DFT results

r²SCAN run on orthorhombic SrLaZn2Si2 in Pmma finished: density of states within about 0.4 eV of the Fermi level = 0.464 states/eV per atom, energy relative to the P-3m1 order = 23.06 meV/atom
vdW-DF2 run on ilmenite-type ZnSnO3 in R-3, at 10 GPa finished: calculated band gap = 1.28 eV [experiment: ZnSnO3 (R-3) at ambient pressure: optical gap = 3.7 eV (at an unstated temperature, by optical absorption)]
GGA-PBEsol run on tetragonal Mn2Pd3 in I4/mmm, ++− spin pattern finished: density of states within about 0.4 eV of the Fermi level = 0.522 states/eV per atom, spin polarisation near the Fermi level = -2.63 %, largest spin moment on one atom = 3.815 μB, energy relative to the parallel start = -63.61 meV per Mn atom [experiment: Mn2Pd3 (phase not stated): ordered moment = 4.1 μB (for Mn, neutron diffraction)]
SCAN run on rhombohedral BaGe7P12 in R-3 finished: hole mass (harmonic mean over directions) = 0.467 m_e